MnFeCo3Ni3 (R-3m), -1.5% biaxial strain in the (0001) plane | MEAM (force field) | volume 11 Å³ per atom
Ti2ZrPb3O9 (P4mm) | SevenNet-0 (machine-learned potential) | volume 14 Å³ per atom
Zn5S3Se2 (Cm) | Stillinger-Weber (force field) | volume 21 Å³ per atom
SiSn (P3m1) | GFN1-xTB (tight binding) | volume 27 Å³ per atom
RbYS2 (R-3m), +1% biaxial strain in the (11-20) plane | DFT (PBE) | volume 28 Å³ per atom [experiment: unstrained RbYS2 (R-3m): volume = 26.95 Å³/atom (302 K, diffraction)]
Hf2GeTiO8 (Pmm2) | SevenNet-l3i5 (machine-learned potential) | volume 11 Å³ per atom
FeSbO4 (ferric antimonate) (F222) | DFT (PBE) | volume 13 Å³ per atom
SnCd3Hf4O12 (Im-3) | MACE-MPA-0 (machine-learned potential) | volume 13 Å³ per atom
PbCdSe2 (Cm) | rev-vdW-DF2 | volume 27 Å³ per atom
Pb6SSe5 (P2/m) | DFT (PBE) | volume 30 Å³ per atom
Mo2SiGe3 (Pm), at 10 GPa | DFT (PBE) | volume 15 Å³ per atom
ZnNiSe2 (R-3m), biaxially strained by -1.6% in the (0001) plane | r2SCAN meta-GGA | volume 17 Å³ per atom
Rb5CuSe3 (P-62m), +1% biaxial strain in the (11-20) plane | r2SCAN meta-GGA | volume 40 Å³ per atom
BiK2SbF12 (Cmmm), +1.5% uniaxial strain parallel to [100] | PBE+D3(BJ) | volume 18 Å³ per atom
Hf3Zr4N7 (Immm) | DFT (PBE) | volume 12 Å³ per atom
In2BiLaO6 (R32) | DFT (PBEsol) | volume 14 Å³ per atom
MoTaS4 (P-6m2), biaxially strained by +3% in the (0001) plane | PBE+D3(BJ) | volume 19 Å³ per atom
TiNbHf2O8 (P-42m), +0.8% uniaxial strain parallel to [001] | MACE-MPA-0 (machine-learned potential) | volume 11 Å³ per atom
NiCoFe (Imm2), +2% uniaxial strain parallel to [100] | MACE-MPA-0 (machine-learned potential) | volume 11 Å³ per atom
WMo7 (Im-3m), -2% uniaxial strain parallel to [001] | EAM (force field) | volume 16 Å³ per atom
Ti3ZrSi4 (Pmmm), +2% uniaxial strain parallel to [100] | SevenNet-l3i5 (machine-learned potential) | volume 16 Å³ per atom
InZn2AgSe4 (Pm), biaxially strained by -3.6% in the (001) plane | PET-MAD-S 1.6 (machine-learned potential) | volume 24 Å³ per atom
Bi2TaSbO10 (P4mm), P = 3 GPa | DFT (PBEsol) | volume 20 Å³ per atom
Pd2LaSb2 (P4/nmm) | PET-MAD-S 1.6 (machine-learned potential) | volume 23 Å³ per atom